Calculated properties

Compound; Space group; System; Theory; Remark; Result; expt.
rhombohedral LiIrSe2; R-3m; -; r2SCAN meta-GGA; -; hole effective mass mh* harmonically averaged over directions 1.049 mₑ; -
tetragonal Ni2AuGa; P4/mmm; -; HISS; -; average volume per atom 13 Å³ per atom; -
monoclinic ordered Sc0.25In0.25Al0.25Ga0.25N; Cm; -; RPA@r²SCAN; doubtful: the cell and its end members may not have kept one structure; energy of mixing ΔE_mix (reference states: ScInAl2N4 and ScInGa2N4, both in space group Cm) 1.891 meV per atom; -
monoclinic ordered ZnYCuAs1.5P0.5; Cm; -; DFT (PBEsol); -; bulk modulus B0 92 GPa; -
triclinic Ca2As2O7; P-1; -; PBEsol+U; -; calculated smallest direct gap 3.705 eV; -
hexagonal BaLaCu4; P6/mmm; -; r2SCAN meta-GGA; without LO-TO splitting; maximum zone-center phonon frequency (no LO-TO splitting) 160 cm-1; -
orthorhombic Cs3VO4; Imm2; -; r2SCAN meta-GGA; -; "ρ 4.459 g/cc; avg. NN distance rNN 2.141 Å; lattice constant a 6.350 Å; cell length b 8.859 Å; c 6.799 Å; d_avg (Cs site to first-shell neighbours) 2.972 Å"; -
K4IBrCl2F4; Amm2; -; TASK; doubtful; conduction-band effective mass 6.51 mₑ; -
cubic ordered Mg0.75Cd0.25Te; P-43m; -; TPSS; doubtful: it includes the strain energy of another functional's geometry; energy of mixing ΔE_mix (reference states: CdTe and MgTe, both in space group F-43m) 1.454 meV per atom; -
rhombohedral Be3ZnS3Te; R3m; -; PBEsol+U; -; hole effective mass mh* harmonically averaged over directions 0.393 mₑ; -
Sc3In3Ga2N8; P2/m; -2.4% biaxial strain in the (010) plane; DD-r²SCANH; -; calculated smallest direct gap 2.860 eV; -
trigonal Li3LaSb2; P-3m1; -; HSE06 hybrid DFT; without LO-TO splitting; maximum zone-center phonon frequency (no LO-TO splitting) 373 cm-1; -
tetragonal BaAgGa3; I4mm; -; r2SCAN meta-GGA; without LO-TO splitting; maximum zone-center phonon frequency (no LO-TO splitting) 169 cm-1; -
rhombohedral MgBeZn2Te4; R3m; -2.4% biaxial strain parallel to (10-10); MACE-MPA-0 (machine-learned potential); -; "strain-induced change in total energy 9.103 meV per atom; mean in-plane stress (negative in compression) -2.106 GPa"; -
Ca2CdP2; P3m1; -; DFT (PBEsol); -; average volume per atom 23 Å³ per atom; Ca2CdP2 (Cmc21): volume = 23.95 Å³/atom (296 K, diffraction)
tetragonal ZrPd2Zn3; P4mm; -; r²SCAN+D3(BJ)+SOC; -; mean density of states in a window of roughly ±0.4 eV centred on EF 0.556 states/eV per atom; -